| crystal | space group | case | observed | method | remark | result |
|---|---|---|---|---|---|---|
| L12 NbRh₃ | - | ε_biax = -2% in the (111) plane | unstrained NbRh3 (Pm-3m): a = 3.865 Å (diffraction) | r2SCAN | - | lattice constant a 3.830 Å; crystal density 11.88 g/cc; mean nearest-neighbour distance 2.679 Å; smallest first-neighbour distance of niobium 2.679 Å; maximum distance from Nb to its first-shell neighbors 2.736 Å; strain component in the direction normal to (111) 1.104 % |
| Pb₂CdSnSe₄ | P2/m | - | - | r2SCAN | - | lattice constant a 7.350 Å; unit cell dimension b 4.250 Å; lattice parameter c 7.394 Å; crystal density 7.331 g/cc; mean nearest-neighbour distance 2.959 Å; lattice angle β of the conventional cell 109.5 deg |
| CsNa₂BiBr₆ | R3 | - | - | r2SCAN | - | lattice constant a 7.667 Å; lattice parameter c 20.92 Å; crystal density 4.058 g/cc; mean nearest-neighbour distance 2.963 Å; smallest first-neighbour distance of sodium 2.941 Å; maximum distance from Na to its first-shell neighbors 3.074 Å |
| Ag₁₀PtAu | Fmmm | - | - | r2SCAN | doubtful: the k-mesh, or the interpolation on it, may be too coarse | lattice constant a 5.728 Å; unit cell dimension b 8.284 Å; lattice parameter c 17.27 Å |
| BaCu3O4 | Cmmm | +4.5% uniaxial strain along [001] | BaCu3O4 (Cmmm): a = 5.54, b = 10.97, c = 3.94 Å (diffraction, on the paper's own axes) | r2SCAN | - | lattice constant a 5.489 Å; unit cell dimension b 10.93 Å; lattice parameter c 4.132 Å; crystal density 5.249 g/cc; mean nearest-neighbour distance 2.037 Å; smallest first-neighbour distance of copper 1.917 Å |
| AuCd-type MoIr | - | under uniaxial strain of -2% in the [001] direction | MoIr (Pmma): a = 4.429, b = 2.752, c = 4.804 Å (diffraction, on the paper's own axes) | r2SCAN | - | lattice constant a 4.454 Å; unit cell dimension b 2.768 Å; lattice parameter c 4.727 Å; crystal density 16.42 g/cc; mean nearest-neighbour distance 2.720 Å; smallest first-neighbour distance of iridium 2.720 Å |
| Sr₂Rh₃Mg | R-3m | - | - | r2SCAN | - | lattice constant a 5.689 Å; lattice parameter c 12.88 Å; crystal density 7.015 g/cc; mean nearest-neighbour distance 2.854 Å; mean nearest-neighbour (NN) distance of strontium for a coordination number of 16 3.288 Å |
| InGa₂Te₂Se | Cm | - | - | r2SCAN+D3(BJ) | - | lattice constant a 17.44 Å; unit cell dimension b 4.069 Å; lattice parameter c 10.98 Å; crystal density 5.311 g/cc; mean nearest-neighbour distance 2.563 Å; lattice angle β of the conventional cell 109.1 deg |